crystal; space group; system; theory; remark; result; expt.
tetragonal barium rhodium boride BaRh2B2; I4/mmm; -; vdW-DF-cx; -; density of states within about 0.2 eV of the Fermi level 0.255 states/eV per atom; -
Ga4In2PSb5; P3m1; +2.4% biaxial strain in the (11-20) plane; MACE-MPA-0 (machine-learned potential); -; "energy relative to the unstrained cell 9.851 meV/atom; mean in-plane stress, positive in tension 2.114 GPa"; -
trigonal calcium platinum tungsten oxide CaPtWO6; P312; -; PBEsol; without LO-TO splitting; highest zone-center phonon 746 cm⁻¹; -
chalcopyrite InCuTe2; -; -; HISS; -; calculated band gap 1.5 eV; band gap = 0.95 eV (chalcopyrite, 298 K)
trigonal barium calcium silver arsenide BaCaAg2As2; P-3m1; -2% biaxial strain parallel to (11-20); r²SCAN; -; "lattice constant a 4.495 Å; lattice constant c 8.156 Å; density 6.221 g/cm³; mean distance to the nearest neighbour 2.810 Å; shortest distance from Ag to its first shell of neighbours 2.601 Å; longest distance from Ag to its first shell of neighbours 2.632 Å"; -
Ta5Pd2; I4/mmm; +2.4% biaxial strain in the (001) plane; MACE-MPA-0 (machine-learned potential); without LO-TO splitting; highest zone-center phonon 145 cm⁻¹; -
orthorhombic PtPd3Ti2Zr2Si4; Fmm2; -; PET-OMat-S (machine-learned potential); -; "transverse speed of sound in a polycrystal 2.962 km/s; elastic Debye temperature 376.6 K"; -
NaCl-type CsF; -; uniaxial strain ∥ [001]: +1.6%; LDA; -; "hole mass (harmonic mean over directions) 1.872 m_e; energy relative to the unstrained cell 1.173 meV/atom; uniaxial stress, positive in tension 0.975 GPa"; -
monoclinic TiZrHfS2Se4; Cm; -; rev-vdW-DF2; doubtful: the cell and its end members may not have kept one structure; energy of mixing from Hf2TiS2Se4 and Zr2TiS2Se4 in the C2/m structure 0.264 meV/atom; -
rhombohedral tantalum sulfide TaS2; R-3m; uniaxial strain ∥ [1-100]: -1.6%; r2SCAN+D3(BJ); -; lowest optical phonon at the zone centre (negative if imaginary) 225.2 cm⁻¹; -
orthorhombic AlInAsSb; Pmm2; P = 1 GPa; r2SCAN-L; -; volume 28 Å³ per atom; -
chalcopyrite AlAgTe2; -; P = 2 GPa; PET-MAD-S 1.6+D3(BJ) (machine-learned potential); -; volume 29 Å³ per atom; AlAgTe2 (I-42d) at ambient pressure: volume = 29.31 Å³/atom (diffraction)
trigonal gallium aluminum nitride GaAl2N3; P3m1; -; PET-OMAD-S (machine-learned potential); -; volume 11 Å³ per atom; -
orthorhombic Pb2GeSeTe2; Imm2; -; HSE06; -; volume 31 Å³ per atom; -
monoclinic Pt2TiS3Se3; Cm; -; HSE06+D3(BJ); -; calculated smallest direct gap 1.250 eV; -
orthorhombic intermetallic HfTi2Cr; Immm; -; r²SCAN; -; lowest optical phonon at the zone centre (negative if imaginary) 75.48 cm⁻¹; -
cubic magnesium indium chloride MgInCl3; Pm-3m; -; DSH; -; calculated smallest direct gap 5.221 eV; -
rhombohedral ordered BaS0.5Se0.5; R-3m; -; PBEsol+D3(BJ); -; calculated band gap 1.8 eV; -
tetragonal indium gallium aluminum antimonide In2GaAl2Sb5; I-4m2; -; r2SCAN+D3(BJ); -; volume 31 Å³ per atom; -
tetragonal intermetallic MgHfZn; P4/nmm; -; BLYP; -; volume 20 Å³ per atom; -
Sc3YO6; R-3; -; HSE06; -; calculated band gap 5.9 eV; -
rhombohedral NaB2NbO6; R-3; -; G0W0+BSE; -; "binding energy of the lowest direct exciton 1.460 eV; energy of the lowest bright exciton 4.701 eV; refractive index at 589 nm with excitons 1.898"; -
CsAu3Te2; P-3m1; -; HSE06; -; "lattice constant a 6.750 Å; lattice constant c 5.871 Å; density 7.018 g/cm³; mean distance to the nearest neighbour 2.848 Å"; -
rhombohedral Hf2CSn; R-3m; -; r²SCAN; -; "density of states within about 0.2 eV of the Fermi level 0.434 states/eV per atom; mean Fermi velocity 5.876 10⁵ m/s; Drude plasma energy (mean over directions) 5.350 eV; Drude plasma energy (in the basal plane) 6.138 eV; Drude plasma energy (along c) 3.245 eV; resistivity times mean free path, ρλ (mean over directions) 12.16 10⁻¹⁶ Ω m²"; -
monoclinic ordered Hf0.75Zr0.25O2; P2/m; -; PBEsol; -; bulk modulus 219 GPa; -
Sn4HfS4Se6; P3m1; on the lattice of Sn4GeS4Se6; PET-OMAD-S+D3(BJ) (machine-learned potential); doubtful: it relaxed to a cell whose proportions differ from the given one's by over 8%; lowest optical phonon at the zone centre (negative if imaginary) 20.10 cm⁻¹; -
K4CdN2; R-3m; -; PET-OMAD-S (machine-learned potential); -; volume 25 Å³ per atom; -
orthorhombic InSbO4; Cmcm; -; MACE-MPA-0 (machine-learned potential); -; volume 15 Å³ per atom; -
orthorhombic intermetallic SrLaRu; Cmcm; -; HSE06; -; lowest optical phonon at the zone centre (negative if imaginary) 32.79 cm⁻¹; -
tetragonal SnBe2GeP4; I-4; -0.5% biaxial strain parallel to (001); TASK; -; calculated band gap 1.4 eV; -
cubic vanadium sulfide VS2; Pa-3; -; HSE06; -; magnetic moment 1.0 μB per atom; -
tetragonal lanthanum cobalt tin silicide La2Co2SnSi; P4mm; -; r²SCAN; -; lowest optical phonon at the zone centre (negative if imaginary) 91.37 cm⁻¹; -